Calculated properties

GW (G0W0@PBE) gives TiSnS4 [P3m1] a calculated E_g^dir of 1.644 eV.
As measured, NaF (Fm-3m) has a band gap of 12.0 eV (NaCl structure, approximate value). GW (G0W0@LDA) predicts that rock-salt NaF [Fm-3m] has a calculated E_g^dir of 10.73 eV.
HSE06@PBE gives ordered Al0.75In0.25N [P63mc] (+1% (0001) biaxial strain) a calculated E_g^dir of 3.827 eV.
In the lab, As2S3 (phase not stated) shows a smallest direct gap of 2.9 eV (single crystal, 10 K, strong direct-transition edge, optical absorption). PBEsol+D3 gives As2S3 [C2/m] a calculated E_g^dir of 0.929 eV.
As measured, SrHfO3 (Pnma) has a band gap of 6.1 eV (film, spectroscopic ellipsometry). GW (G0W0@PBE) gives SrHfO3 [P4mm] (at 10 GPa) a calculated E_g^dir of 5.933 eV.
PBE+D4 gives ordered In0.25Ga0.75Te [P3m1] (+2% strain along the [1-100] axis, no transverse cell relaxation) (remark: doubtful: the gap is so narrow that the bands may be crossed or inverted) a calculated E_g^dir of 0.086 eV.
DFT-LDA gives Sr3ZrHf2O9 [P4/mmm] (-1.5% (110) biaxial strain) a calculated E_g^dir of 3.565 eV.
GW (G0W0@PBE) predicts that ordered Si0.5Ge0.5 [P3m1] has a calculated E_g^dir of 1.310 eV.
DFT-LDA predicts that a sheet of ZrSe2 has a calculated E_g^dir of 1.010 eV.
HSEsol predicts that a sheet of ordered Hf0.5Zr0.5Se2 (+2.4% in-plane uniaxial strain perpendicular to the shortest lattice vector) has a calculated E_g^dir of 1.076 eV.
HSE06@PBE predicts that Sn2InTaO6 [P4/mmm] (using the Pb2InTaO6 cell parameters) has a calculated E_g^dir of 2.827 eV.
HSE06@PBE predicts that ordered Cs0.5Rb0.5H [R-3m] has a calculated E_g^dir of 3.485 eV.
rev-vdW-DF2 predicts that tetragonal Ruddlesden-Popper Sr3Hf2O7 [I4/mmm] has a calculated E_g^dir of 3.869 eV.
Experiment gives MgSe (zincblende, F-43m) a band gap of 4.0 eV. HSE06@PBE gives rock-salt MgSe [Fm-3m] a calculated E_g^dir of 3.534 eV.
As measured, unstrained RbBe2BO3F2 (R32) has an optical gap of 8.18 eV (UV absorption edge). PBE0@PBE predicts that RbBe2BO3F2 [R32] (-3.6% (0001) biaxial strain, out-of-plane dimension fixed) has a calculated E_g^dir of 8.727 eV.
As measured, MgTe (β, wurtzite, P63mc) at ambient pressure has a band gap of 3.49 eV (direct). PBE+D3(BJ) gives wurtzite MgTe [P63mc] (at 4 GPa) a calculated E_g^dir of 2.998 eV.